BaHgSb$_2$ in P4/nmm by optB88-vdW (remark: doubtful) => electronic DOS in a window of about ±0.2 eV centered on the Fermi energy 0.268 states/eV per atom
ReO3-type WO$_3$, at 10 GPa by r2SCAN => mean atomic volume 13 Å3/atom [experiment: WO3 (P21/c) at ambient pressure: volume 13.22 Å³/atom (diffraction)]
MnAl$_2$Ge in Cmcm, +3% biaxial strain in the (010) plane by SCAN+rVV10 => magnetic moment per atom 0.1 μ_B/atom
MgY$_3$Sn$_2$ in P4/mmm by vdW-DF-cx => electronic DOS in a window of about ±0.2 eV centered on the Fermi energy 0.685 states/eV per atom